Calculated properties

1. C6Cl2N2S4 in P21/c, under 4 GPa: r2SCAN+D3(BJ)-ATM average volume per atom 14.2 Å^3/atom [experiment: C6Cl2N2S4 (P21/c) at ambient pressure: volume = 16.90 Å³/atom (293 K, diffraction)]